Calculated properties

Calculations on fluorite-type magnesium fluoride with PET-OMat-S (machine-learned potential) yield an average volume per atom of 10 Å³/atom. Experiment gives MgF2 (P42/mnm) a volume of 10.87 Å³/atom (diffraction).
With rVV10, we obtain for CS2Sn2 (space group I4/mmm, No. 139) an average volume per atom of 19 Å³/atom.
Calculations on Ca3P4Zn4 (space group Immm, No. 71) with PET-OMAD-S (machine-learned potential) yield an average volume per atom of 18 Å³/atom.
With PBE+D3(BJ), we obtain for 3R-niobium disulfide an average volume per atom of 19 Å³/atom.
With PET-MAD-S 1.6 (machine-learned potential), we obtain for O3ScY (space group R3c, No. 161) (ε_[0001] = -2.25%, uniaxial) an average volume per atom of 13 Å³/atom.
With optB88-vdW, we obtain for AlSSeTl (space group R3m, No. 160) (ε_biax = +1.5% in the (0001) plane) an average volume per atom of 23 Å³/atom.
Calculations on HfO8SiTi2 (space group Pm, No. 6) (ε_[010] = +3%, uniaxial) with MACE-MPA-0+D3(BJ) (machine-learned potential) yield an average volume per atom of 10 Å³/atom.
With r²SCAN, we obtain for YAlO3 (yttrium orthoaluminate) (space group R-3c, No. 167) (ε_biax = +2.25% in the (0001) plane) an average volume per atom of 10 Å³/atom. As measured, unstrained YAlO3 (P63/mmc) has a volume of 12.34 Å³/atom (diffraction).
With MACE-MPA-0 (machine-learned potential), we obtain for LaOS (space group Cmce, No. 64) (ε_[100] = -0.75%, uniaxial) an average volume per atom of 20 Å³/atom. As measured, unstrained LaOS (Cmce) has a volume of 19.43 Å³/atom (diffraction).
With GGA-PBE, we obtain for AlGa3O6 (space group Cm, No. 8) (ε_[001] = +2%, uniaxial) an average volume per atom of 11 Å³/atom.
Calculations on α-cesium chloride (space group Pm-3m, No. 221) (under an applied pressure of 0.5 GPa) with GGA-PBEsol yield an average volume per atom of 33 Å³/atom. Experimentally, CsCl (Pm-3m) at ambient pressure has a volume of 34.84 Å³/atom (diffraction).
With GGA-PBE, we obtain for GeHf2O8Sn (space group Cmm2, No. 35) (under an applied pressure of 8 GPa) an average volume per atom of 12 Å³/atom.
Calculations on zincblende gallium arsenide (ε_biax = +0.75% in the (110) plane) with PBEsol+D3(BJ) yield an average volume per atom of 22 Å³/atom. Measurements on unstrained GaAs (F-43m) find a volume of 22.59 Å³/atom (diffraction).
Calculations on TiSi (titanium monosilicide) (space group Cmmm, No. 65) (ε_biax = -1.5% in the (001) plane) with DFT-LDA yield an average volume per atom of 14 Å³/atom.
Calculations on CdMg3O4 (space group Pm, No. 6) with GGA-PBEsol yield an average volume per atom of 13 Å³/atom.
Calculations on As2Ga5P2Sb (space group Cm, No. 8) (ε_biax = +2% in the (001) plane) with PET-OMAD-S+D3(BJ) (machine-learned potential) yield an average volume per atom of 22 Å³/atom.
With PET-OMat-S (machine-learned potential), we obtain for S4Sn3Te4Ti (space group R3m, No. 160) (ε_biax = -2.4% in the (0001) plane) an average volume per atom of 28 Å³/atom.
Calculations on lithium niobite (LiNbO2) (ε_[0001] = -3.6%, uniaxial) with GGA-PBE yield an average volume per atom of 10 Å³/atom. Measurements on unstrained LiNbO2 (P63/mmc) find a volume of 9.66 Å³/atom (diffraction).
Calculations on RuO4 (ruthenium tetroxide) (space group C2/c, No. 15) (ε_[001] = +0.8%, uniaxial) with rev-vdW-DF2 yield an average volume per atom of 15 Å³/atom.
Calculations on S3SeTaW (space group P3m1, No. 156) with rVV10 yield an average volume per atom of 20 Å³/atom.
Calculations on Pb2ZnTe3 (space group I4/mmm) (at 2 GPa) with PET-MAD-S 1.6 (machine-learned potential) yield an average volume per atom of 30 Å³/atom.
Calculations on Ga2InSb3 (space group R3, No. 146) with GGA-PBEsol yield an average volume per atom of 31 Å³/atom.
With GGA-PBEsol, we obtain for A15 GaMo3 an average volume per atom of 15 Å³/atom. As measured, it has a volume of 15.05 Å³/atom (45 K, diffraction).
Calculations on GaInPSb (space group P3m1, No. 156) (ε_biax = -2% in the (0001) plane) with GGA-PBEsol yield an average volume per atom of 26 Å³/atom.
With r²SCAN, we obtain for AlGa2In2P5 (space group F222, No. 22) an average volume per atom of 22 Å³/atom.
Calculations on hcp copper with r²SCAN yield an average volume per atom of 12 Å³/atom. In the lab, Cu (Fm-3m) shows a volume of 11.79 Å³/atom (293 K, diffraction).
With GGA-PBEsol, we obtain for Cl3HRb4 (space group P4/mmm, No. 123) an average volume per atom of 33 Å³/atom.
With PET-OMat-S (machine-learned potential), we obtain for CoFe2Ni (space group Pmmm, No. 47) (ε_biax = +2% in the (001) plane) an average volume per atom of 11 Å³/atom.
Calculations on BaFe2P2 (space group I4/mmm) (at 2.5 GPa) with PET-OMat-S (machine-learned potential) yield an average volume per atom of 18 Å³/atom. In the lab, BaFe2P2 (I4/mmm) at ambient pressure shows a volume of 18.35 Å³/atom (diffraction).
With PET-MAD-S 1.6 (machine-learned potential), we obtain for AlAs2Ga2InSb2 (space group Cm, No. 8) an average volume per atom of 27 Å³/atom.
Calculations on Ti2CN (space group Cmmm) with GFN1-xTB (tight binding) yield an average volume per atom of 10 Å³/atom.
Calculations on GeSi (space group R-3m, No. 166) with GGA-PBE yield an average volume per atom of 22 Å³/atom.